Simulation summary

Cl6 Cs1 In1 Pb1 (P312, #149), uniaxial strain ∥ [11$\bar{2}$0]: -2.4% / AM05 / computed minimum vertical band gap: 3.569 eV
As4 Br1 K1 O6 (P6/mmm, #191), keeping the KAs$_{4}$O$_{6}$Cl lattice / SCAN+rVV10 / computed minimum vertical band gap: 3.760 eV
CaZnHgF6 (Imm2) / DD-PBE0 / computed minimum vertical band gap: 6.895 eV
Br4 Ra1 Sr1 (R$\bar{3}$m, #166) / r²SCAN / computed minimum vertical band gap: 5.052 eV
Hg3 S3 Se1 Zn1 (P3m1, #156), keeping the Cd$_{3}$ZnS$_{3}$Se lattice / HSE06 / computed minimum vertical band gap: 0.537 eV
rhombohedral β-CuCNS / r²SCAN / computed minimum vertical band gap: 2.834 eV [measured: CuCNS (rhombohedral beta-CuCNS, R3m): smallest direct gap 3.84 eV (film, UV-vis absorption)]
As1 Au1 Sr2 (R3m, #160) / B1WC / computed minimum vertical band gap: 1.089 eV
Cd5 Mg1 S1 Se5 (R3, #146) / HSE06 / computed minimum vertical band gap: 1.971 eV
Hf2N2Se (Immm), on the lattice of Hf2N2S / HSE06 / computed minimum vertical band gap: 2.945 eV
Br2 Cs1 I4 In2 Y1 (P1, #1) / r2SCAN0 / computed minimum vertical band gap: 3.972 eV
Mg1 O8 P2 Sn1 (C2/m, #12), -0.5% isotropic strain within the (100) plane / DD-RSH-CAM / computed minimum vertical band gap: 7.514 eV
Ba1 Sn2 Te4 Tl2 (C2/m, #12), uniaxial strain ∥ [010]: -1.5% / HSE06 / computed minimum vertical band gap: 1.134 eV
Bi1 Mg3 N1 (Pm$\bar{3}$m, #221) / PBEsol+D3(BJ) / computed minimum vertical band gap: 0.891 eV
O2 Rb1 Sc1 (P6$_{3}$/mmc, #194), at a pressure of 3 GPa / MS-B86bl / computed minimum vertical band gap: 4.378 eV
As1 N1 O1 (Cc, #9), keeping the PNO lattice / evGW0@r2SCAN / computed minimum vertical band gap: 5.911 eV
Br1 Cu1 O2 Sr2 (R$\bar{3}$m, #166) / DD-PBE0 / computed minimum vertical band gap: 5.088 eV
H1 S1 Y1 (P$\bar{6}$m2, #187) / HSE06 / computed minimum vertical band gap: 3.097 eV
monoclinic InVO4 (C2/m) / HSE06 / computed minimum vertical band gap: 4.795 eV
Cd1 Hg2 S3 Te1 Zn1 (Amm2, #38) / HSE06 / computed minimum vertical band gap: 0.905 eV
S5 Sb2 (Fdd2, #43) / evGW0@r2SCAN / computed minimum vertical band gap: 3.686 eV
Al2 Sr1 Te4 (P4/nbm, #125) / MN15 / computed minimum vertical band gap: 3.606 eV
Cd1 O6 P2 (P$\bar{3}$1m, #162) / HSE06 / computed minimum vertical band gap: 6.712 eV
Mo3 S1 Se7 W1 (Pm, #6) / HSE06 / computed minimum vertical band gap: 1.580 eV
Ag1 C2 Cs1 (P4$_{2}$/mmc, #131) / HSE06 / computed minimum vertical band gap: 3.465 eV